Calculated properties

According to HSEsol, CaMgFeH6 [F-43m] (+0.75% biaxial strain in the (110) plane) has a calculated band gap E_g of 3.90 eV.

At the HSE06@PBE level, AlGa3O6 [Cm] shows a calculated band gap E_g of 4.49 eV. As measured, Al0.5Ga1.5O3 (alloy, monoclinic beta, C2/m) has a band gap of 5.15 eV (film, XPS energy loss onset).

According to GW (G₀W₀@PBE), marcasite-type RuAs2 [Pnnm] has a calculated band gap E_g of 0.81 eV. When RuAs2 (Pnnm) is measured, the band gap is 0.69 eV (powder, temperature-dependent resistivity).

At the HSE06@PBE level, Ba3SrTe4 [No. 221] (+2% [110] uniaxial strain) shows a calculated band gap E_g of 2.14 eV.

At the DFT-PBE level, AgHgAsTe3 [Cc] shows a calculated band gap E_g of 0.90 eV.

According to SCAN, CoNiSi4 [No. 166] ((10-10) in-plane biaxial strain of +2%) has a calculated band gap E_g of 0.00 eV.

At the revPBE level, InAlN2 [No. 156] (-1.5% [0001] uniaxial strain) shows a calculated band gap E_g of 0.97 eV. In the lab, Al0.5In0.5N (alloy, wurtzite, P63mc) shows an optical gap of 2.56 eV (film, sputtered on sapphire, degenerate n-type 10^20-10^21 cm-3, Burstein-Moss shifted).

At the DFT-PBEsol level, Cr3Mn3Pt2 [No. 187] shows a calculated band gap E_g of 0.00 eV.

At the HSE06@PBE level, α-gallium oxide (+2% equibiaxial strain in (0001), other strain components zero) shows a calculated band gap E_g of 3.88 eV. As measured, unstrained Ga2O3 (α, corundum, R-3c) has a band gap of 5.1 eV.

According to PBE+D3, K2SeO [No. 186] (-0.8% [0001] uniaxial strain) has a calculated band gap E_g of 1.01 eV.

At the DFT-PBE level, Mg5Zn3S8 [No. 160] shows a calculated band gap E_g of 0.67 eV.

At the DFT-PBE level, GeSi5 [Amm2] shows a calculated band gap E_g of 0.40 eV.